| Compound | Space group | System | Method | Result | expt. |
|---|---|---|---|---|---|
| monoclinic Be₂CN₄Si₃ | P2₁ | - | evGW0 | theoretical energy gap 5.93 eV | - |
| Rb4MgW2O6F6 | R-3m | - | r2SCAN | bulk modulus B_0 49 GPa | - |
| (001)-oriented tetragonal Ni₅TaTe₂ surface | I4/mmm | nonmagnetic calculation | r2SCAN+rVV10 | surface energy per unit area 0.21 J m⁻² | - |
| monoclinic Ge₂Li₄N₆Sr₃ | Cm | - | HSE06 | theoretical minimum vertical gap between the valence and conduction bands 3.38 eV; theoretical E_g^SOC 3.35 eV | - |
| tetragonal NaSe₄SnSr₄ | P4̄ | - | r2SCAN | magnetization M 0.00 μ_B/atom | - |
| triclinic P₅Pd₆S₇ | P1 | - | r2SCAN | cell volume per atom 19.1 Å³/atom | - |
| LaCoSi3 | I4mm | (100) surface, no spin | r2SCAN | surface energy per unit area 1.26 J m⁻² | - |
| Li9Ag3As4 | I-42m | - | r2SCAN+rVV10 | cell volume per atom 15.0 Å³/atom | - |
| orthorhombic HfO₃Tl₂ | Pnma | - | r2SCAN | enthalpy of formation -2.23 eV per atom | - |
| orthorhombic Ga₂O₃ | Pbcn | - | r2SCAN | cell volume per atom 9.4 Å³/atom | Ga2O3 (C2/m): volume = 10.44 Å³/atom (273 K, diffraction) |
| (100)-oriented tetragonal CuInSe₄Si surface | I4̄ | - | the study of adsorption in HSE06+D4 (starting from r2SCAN+rVV10's structures) | E_ads(H) from HSE06+D4 0.56 eV | - |
| monoclinic AuBr₃₂Ca₁₆Cs₁₅I₁₆ | Cm | - | r2SCAN0 | cell volume per atom 39.5 Å³/atom | - |